At the r2SCAN+rVV10 level, monoclinic SnSiGe8C2 (space group Cm, monoclinic) (-0.8% biaxial strain in the (010) plane) shows a DOS within ~0.4 eV of EF of 0.077 states/eV per atom. At the GFN1-xTB (tight binding) level, GaAlP2 (space group P-4m2) (+0.5% biaxial strain in the (001) plane) shows an energy relative to the unstrained structure of 0.326 meV/atom and a mean in-plane normal stress in the tension-positive convention of 0.478 GPa. According to PET-OMAD-S (machine-learned potential), trigonal CuBi2InSe5 (space group P3m1, trigonal) (remark: doubtful: it includes the strain energy of another functional's geometry) has a formation energy per atom of -0.32 eV atom⁻¹. According to PBE, tetragonal niobium monophosphide (space group I4_1md, tetragonal) (+1.5% uniaxial strain along [001]) (remark: without LO-TO splitting) has a top zone-centre optical mode of 376 cm⁻¹. In experiments on unstrained NbP (non-centrosymmetric body-centred tetragonal (NbAs type), I41md), the highest zone-centre phonon is 389.2 cm⁻¹ (single crystal, 300 K, polarized micro-Raman). According to PBE, monoclinic aluminum orthoniobate (space group P2_1, monoclinic) (on the lattice of ScNbO4) has a calculated bandgap energy of 3.29 eV. According to PBE, β-trigermanium tetranitride (-1% biaxial strain in the (0001) plane) has an average volume per atom of 12.7 A^3/atom. According to PBE+U, monoclinic CdCo2O3 (space group P2_1/m, monoclinic) has a total magnetic moment per atom of 0.00 μB/atom. At the RPBE level, tetragonal Ti3VO8 (space group P-4m2, tetragonal) (at 2.5 GPa) shows a total magnetic moment per atom of 0.08 μB/atom. According to r2SCAN, orthorhombic MgZnCl4 (space group Cmmm, orthorhombic) has a calculated bandgap energy of 3.98 eV. According to PET-OMAD-S (machine-learned potential), TaNbBi2 (space group Cm) has a formation energy per atom of 0.36 eV atom⁻¹. At the PBE level, rhombohedral germanium(II) sulfide (space group R3m, rhombohedral) shows a crystal density of 4.175 g/cm^3, a mean distance to the closest neighbouring atom of 2.558 angstrom, a lattice parameter a of 3.809 angstrom and a ⟨dNN⟩ (S site, 3-fold coordination) of 2.558 angstrom. In the lab, GeS (amorphous) shows a density of 3.31 g/cm³. According to MS2, tetragonal LaRhGe3 (space group I4mm, tetragonal) (+2% biaxial strain in the (001) plane) has a DOS within ~0.2 eV of EF of 0.366 states/eV per atom. At the r2SCAN level, CuCd2GaS4 (space group I-42m) shows a second-order elastic constant C13 of 61.48 GPa, a second-order elastic constant C33 of 96.71 GPa, a second-order elastic constant C44 of 32.21 GPa, a Poisson's ratio from the Hill-averaged bulk and shear moduli of 0.345, an aggregate compressional wave velocity VP of 4.708 km s⁻¹ and a speed of sound (shear waves, polycrystal) of 2.290 km s⁻¹. According to PBE0@PBE, cubic zirconium(IV) oxide (space group Fm-3m, cubic) has a calculated bandgap energy of 6.03 eV. When it is measured, the band gap is 5.7 eV (cubic). According to r2SCAN0, cubic Ba2ZrTiO6 (space group Fm-3m, cubic) (at 10 GPa) has a calculated direct band gap of 5.052 eV. At the r2SCAN level, TaNbCN (space group R-3m) (R-3m order with 12% unlike pairs) shows a DOS within ~0.4 eV of EF of 0.285 states/eV per atom. At the PET-MAD-S 1.6+D3(BJ) (machine-learned potential) level, monoclinic W4S5Se3 (space group Cm, monoclinic) (Cm order with 35% unlike pairs) shows an average volume per atom of 18.9 A^3/atom. According to PBE+D3(BJ), orthorhombic In2B4N3P3 (space group Amm2, orthorhombic) (at 4 GPa) has a lattice parameter a of 6.110 angstrom, a b-axis lattice constant of 3.165 angstrom, a cell parameter along the c axis of 17.05 angstrom, a crystal density of 4.108 g/cm^3, a mean distance to the closest neighbouring atom of 1.689 angstrom and a shortest bond length from In to its first coordination sphere of 1.970 angstrom. According to PBE+U, Pb2Fe3O5 (space group P2/m) has a max. atomic spin moment ms of 3.710 μ_B. At the PBEsol level, hexagonal CeYCo6B4 (space group P6/mmm, hexagonal) (-1.5% biaxial strain in the (0001) plane) shows a lattice parameter a of 4.881 angstrom, a cell parameter along the c axis of 6.071 angstrom, a crystal density of 8.296 g/cm^3, a mean distance to the closest neighbouring atom of 2.195 angstrom, a shortest bond length from Y to its first coordination sphere of 2.818 angstrom and a longest center-to-vertex distance in the Y coordination polyhedron of 3.036 angstrom. At the PBEsol level, tetragonal magnesium chromite (space group I4_1/amd, tetragonal) (+3% biaxial strain in the (001) plane) (remark: doubtful) shows a conduction-band effective mass of 0.97 m_e. At the PBEsol level, BaPbTi2O6 (space group I4mm) (+0.8% biaxial strain in the (001) plane) shows an average volume per atom of 12.7 A^3/atom. At the PBE level, monoclinic Mg3Be3Zn2S8 (space group C2/m, monoclinic) shows a conduction-band effective mass of 0.63 m_e. At the r2SCAN level, tetragonal Al3InN4 (space group I4/mmm, tetragonal) (+2.4% uniaxial strain along [001], other dimensions held) shows an energy relative to the unstrained structure of 6.548 meV/atom and an axial stress under uniaxial loading (tensile positive) of 9.128 GPa. According to PBE, orthorhombic InSbPAs (space group Pmm2, orthorhombic) has a crystal density of 5.814 g/cm^3, a mean distance to the closest neighbouring atom of 2.674 angstrom, a lattice parameter a of 4.105 angstrom, a b-axis lattice constant of 5.510 angstrom, a cell parameter along the c axis of 4.324 angstrom and a ⟨dNN⟩ (Sb site, 4-fold coordination) of 2.736 angstrom. According to PBEsol, monoclinic Ge6SSe2Te3 (space group C2/m, monoclinic) (remark: doubtful: the gap is so narrow that the bands may be crossed or inverted) has a calculated bandgap energy of 0.08 eV. According to WC, orthorhombic Li2PbHfSe4 (space group Pmm2, orthorhombic) (at 2 GPa) has a calculated direct band gap of 0.406 eV. According to r2SCAN+rVV10, monoclinic SnGeF8 (space group C2/m, monoclinic) has a reciprocal of the direction-averaged inverse hole effective mass of 3.276 m_e. According to PW91, monoclinic BaPI (space group Cc, monoclinic) has a bulk modulus B of 28 GPa. At the BLYP level, cubic perovskite KMnF3 (space group Pm-3m) (+2% biaxial strain in the (001) plane) shows a max. atomic spin moment ms of 4.477 μ_B. As measured, unstrained KMnF3 (perovskite, Pm-3m) has an ordered moment of 5 μB (for Mn). At the PET-OMAD-S+D3(BJ) (machine-learned potential) level, orthorhombic Mg6SnS4Te3 (space group Immm, orthorhombic) (-0.5% biaxial strain in the (001) plane) shows an average volume per atom of 20.9 A^3/atom. According to revPBE, tetragonal Mg3PdNi8 (space group P-4m2, tetragonal) has a DOS within ~0.4 eV of EF of 0.990 states/eV per atom.